Formula	Symmetry	System	expt.	Method	Remark	Result
Ti6CN5	#12	-	-	GFN1-xTB (tight binding)	-	V/N 9.3 Å³/atom
GaInAlN3	Imm2	-	-	PBEsol	-	hole effective mass (harmonic mean over directions) 0.553 m₀
KFeHf2F11	#8	-	-	r2SCAN	-	net magnetization 0.27 μ_B/atom
AlB2N3	#63	-	-	TPSS	doubtful	electron band mass 0.58 m₀
SiCO4	#65	pressure: 2 GPa	-	PBE+D3(BJ)	-	V/N 7.5 Å³/atom
SnMgTe2	P-6m2	at 4 GPa	-	rev-vdW-DF2	-	V/N 34.0 Å³/atom
ZrWSe3Te	#156	-	-	vdW-DF	-	mean density of states in a window of roughly ±0.2 eV centred on E_F 0.332 states/eV per atom
Hf3S4Se2	-	sheet, both in-plane lattice constants changed by +0.75%	-	WC	doubtful	electron band mass 0.42 m₀
WReO6	#51	-	-	MACE-MPA-0 (machine-learned potential)	-	arithmetic mean of the Voigt and Reuss shear moduli 114.0 GPa; Young's modulus E in the Hill approximation 290.0 GPa
WPt2S6	-	sheet	-	r2SCAN	-	work function Φ 5.08 eV
Pt8Ge3Si5	#6	+0.5% (001) biaxial strain	-	SevenNet-l3i5 (machine-learned potential)	-	elastic strain energy 0.288 meV atom⁻¹; mean in-plane stress σ_∥ (positive = tensile) 0.583 GPa
wurtzite gallium phosphide	-	-	GaP (F-43m): volume = 20.24 Å³/atom (diffraction)	PBE	-	V/N 21.3 Å³/atom
Ge2SbGaTe5	P3m1	-	-	rev-vdW-DF2	-	a-axis lattice constant 4.200 angstrom; lattice constant c 16.73 angstrom; ρ 6.336 g/cm³; mean nearest-neighbour distance 2.929 angstrom
SiGe	P3m1	-1% uniaxial strain along [0001]	-	PBE	-	V/N 21.8 Å³/atom
Na2PtH6	#225	+2% (001) biaxial strain	-	PET-OMat-S+D3(BJ) (machine-learned potential)	-	elastic strain energy 1.292 meV atom⁻¹; mean in-plane stress σ_∥ (positive = tensile) 0.995 GPa
RbAsF6	R-3	at 12 GPa	-	PBE	-	volume change -29.94 %
HgZn5S6	#156	-	-	LDA (VWN)	-	electron band mass 0.14 m₀
PtPdNi2Ge4	#6	-1% (001) biaxial strain	-	PBE	-	mean density of states in a window of roughly ±0.2 eV centred on E_F 0.318 states/eV per atom; elastic strain energy 1.989 meV atom⁻¹; mean in-plane stress σ_∥ (positive = tensile) -2.025 GPa
YSc3InN5	#8	-1.5% (010) biaxial strain	-	PBE	-	hole effective mass (harmonic mean over directions) 0.567 m₀
HfSnW2N4O4	#8	-	-	r2SCAN	doubtful: it includes the strain energy of another functional's geometry	E_f -1.45 eV/atom
Zn2Ta2CrO8	#15	-	-	PBE+U	-	a-axis lattice constant 19.61 angstrom; unit-cell parameter b 6.004 angstrom; lattice constant c 5.287 angstrom; conventional-cell β 91.40 °
BaSrPb2O6	Pmma	Pmma order with 67% unlike pairs	-	r2SCAN	-	E − E(Imm2 ordering) 3.231 meV atom⁻¹
CrFeRh2	I4/mmm	-	-	r2SCAN	doubtful: it includes the strain energy of another functional's geometry	E_f 0.04 eV/atom
Ti5CN4	#12	-	-	PBEsol	-	minimum first-shell distance around Ti 2.088 angstrom; maximum first-shell Ti–neighbour separation r_max 2.133 angstrom